Simulation summary

CaCu5-type YCo$_{5}$, biaxial ε$_{∥}$ = +1.5%, (0001) plane; PET-OMat-S (machine-learned potential); volume per atom 14.0 Å³ per atom [experimental value: unstrained YCo5 (P6/mmm): volume 14.06 Å³/atom (diffraction)]
NaCl-type ThN; MACE-MPA-0 (machine-learned potential); longitudinal acoustic velocity (polycrystalline average) 4.885 km/s; shear sound speed (polycrystalline) 2.647 km/s; Debye temperature from elastic constants 339.1 K [experimental value: Debye temperature 284 K (calorimetric)]
Nd1 Ni1 Sn1 (space group Pnma); GGA-PBE; lattice parameter a 7.468 angstrom; lattice parameter b 4.585 angstrom; lattice parameter c 7.678 angstrom [experimental value: a = 7.325, b = 4.501, c = 7.613 Å (30 K, neutron powder diffraction, on the paper's own axes)]
Au4 P4 Pb1 Sn1 (space group Amm2), under 2 GPa pressure; r²SCAN; computed band gap 0.00 eV
Al2 P1 Sb1 (space group P3m1), -1.5% [11$\bar{2}$0] uniaxial strain, lateral dimensions fixed; GGA-PBEsol; softest optical mode frequency at q = 0 (negative if unstable) 60.87 cm^-1
TaW2 (space group Fmmm), +1.5% biaxial strain in the (001) plane; EAM (force field) (remark: without LO-TO splitting); highest phonon wavenumber at q = 0 (without LO–TO splitting) 200 cm^-1
Al1 Ga2 In1 P4 (space group Pm), at the lattice parameters of InGa$_{2}$AlAs$_{4}$; GGA-PBE; m$_{e}$* 0.05 m0
Ge1 Ni1 Pd1 Si1 (space group P4mm); PET-OMat-S (machine-learned potential); B$_{0}$ 140 GPa
Al1 As4 B4 Sb1 (space group Cm), [010], [001] shear strain component = +1.5%; GGA-PBE; ⟨d$_{NN}$⟩ 2.141 angstrom; shortest B–X distance (X in the first shell) 2.083 angstrom; maximum first-shell bond length around boron 2.304 angstrom
Ga1 O7 V1 Y2 (space group Cm), -2.25% [010] uniaxial strain; GGA-PBEsol; lattice parameter a 6.928 angstrom; lattice parameter b 9.033 angstrom; lattice parameter c 5.085 angstrom; volumetric mass density 4.372 g/cm3; ⟨d$_{NN}$⟩ 1.842 angstrom; shortest V–X distance (X in the first shell) 1.678 angstrom
Pb2 S6 Sn1 Ti1 (space group Pm); rVV10; electronic density of states near the Fermi level (within about 0.2 eV) 0.106 states/eV per atom; energy per atom referenced to the Pmm2 structure -3.73 meV per atom
Al5 As3 P2 (space group Imm2); GFN1-xTB (tight binding); softest optical mode frequency at q = 0 (negative if unstable) 61.05 cm^-1
Co1 Ni1 Si4 (space group R$\bar{3}$m), -0.75% [11$\bar{2}$0] uniaxial strain; GGA-PBE; total density of states (TDOS) at E$_{F}$ 0.194 states/eV per atom; energy difference ΔE with respect to the unstrained lattice 0.465 meV per atom; uniaxial stress (tension positive) -1.574 GPa
Br1 O1 V1, two-dimensional crystal; revPBE; electronic density of states near the Fermi level (within about 0.2 eV) 0.831 states/eV per atom; spin polarization ratio near the Fermi energy 100 %; largest on-site spin moment 1.957 μB
C1 N1 Zr2 (space group P3m1); RPBE (remark: doubtful: it includes the strain energy of another functional's geometry); enthalpy of formation -1.30 eV per atom
Al2 As3 Ga1 (space group Cm), Cm ordered phase, 39% dissimilar pairs; r²SCAN; lattice parameter a 13.31 angstrom; lattice parameter b 4.014 angstrom; lattice parameter c 11.34 angstrom; volumetric mass density 4.223 g/cm3; ⟨d$_{NN}$⟩ 2.455 angstrom; interaxial angle β in the conventional cell 115.2 deg
Ge1 Si1 Sn2 (space group P$\bar{4}$m2), biaxial ε$_{∥}$ = +1%, (001) plane; GGA-PBEsol (remark: without LO-TO splitting); highest phonon wavenumber at q = 0 (without LO–TO splitting) 329 cm^-1
O6 Pb1 Sn1 Ti1 Zr1 (space group Imm2), +2.4% biaxial strain in (001), no Poisson relaxation; r²SCAN; ⟨d$_{NN}$⟩ 2.042 angstrom; shortest O–X distance (X in the first shell) 1.772 angstrom; maximum first-shell bond length around oxygen 2.136 angstrom
orthorhombic BaTiO$_{3}$, biaxial ε$_{∥}$ = +0.5%, (001) plane; SevenNet-l3i5 (machine-learned potential); energy difference ΔE with respect to the unstrained lattice 0.608 meV per atom; direction-averaged in-plane stress σ$_{ip}$ (positive for tension) 1.422 GPa
Ir1 Nb2 O8 Ru1 (space group Cmmm); SevenNet-0 (machine-learned potential); volume per atom 11.6 Å³ per atom
O3 Sc1 Y1 (space group R3c), -2.25% [0001] uniaxial strain; r²SCAN; mean ε$_{trans}$ 0.476 %
wurtzite GaP (space group P6$_{3}$mc), +1% [1$\bar{1}$00] uniaxial strain; PET-OMAD-S (machine-learned potential); volume per atom 20.2 Å³ per atom [experimental value: unstrained GaP (F-43m): volume 20.24 Å³/atom (diffraction)]
Au2 Cu1 Sb2 (space group I4/mmm); GGA-PBEsol; volume per atom 21.3 Å³ per atom
orthorhombic CrVO$_{4}$, -1.5% [001] uniaxial strain; SCAN; largest on-site spin moment 2.761 μB [experimental value: unstrained CrVO4 (Cmcm): ordered moment 2.1 μB (for Cr, 4.2 K)]
SnGe2O6 (space group C2), +1% biaxial strain in the (010) plane; GGA-PBE (remark: doubtful); reciprocal of the direction-averaged inverse hole effective mass 5.205 m0
CdZnSSe (space group Pmm2); LAK; computed band gap 1.70 eV [experimental value: Cd0.5Zn0.5S0.5Se0.5 (wurtzite, P63mc): band gap 2.43 eV (film, 300 K, optical transmission)]
Hg1 Pb1 S1 Se1 (space group P3m1); PET-OMat-S (machine-learned potential) (remark: doubtful: it includes the strain energy of another functional's geometry); enthalpy of formation -0.27 eV per atom
Ge5Si3 (space group P3m1), +1% biaxial strain in the (0001) plane; AM05; computed smallest direct gap 0.263 eV
Y2ScAlO6 (space group P-6m2), at 9 GPa; WC; reciprocal of the direction-averaged inverse hole effective mass 1.353 m0
Ge4 Pb1 (space group I$\bar{4}$m2); GGA-PBEsol; lattice parameter a 4.179 angstrom; lattice parameter c 29.97 angstrom; volumetric mass density 6.315 g/cm3; ⟨d$_{NN}$⟩ 2.536 angstrom; shortest Pb–X distance (X in the first shell) 2.684 angstrom; maximum first-shell bond length around lead 2.686 angstrom
Cd3 S2 Se1 (space group P2/m), -2.4% biaxial strain in (001), no Poisson relaxation; PBE+rVV10L; computed band gap 0.00 eV
O5 Sb1 V1 (space group Amm2); DFT-LDA; volume per atom 12.2 Å³ per atom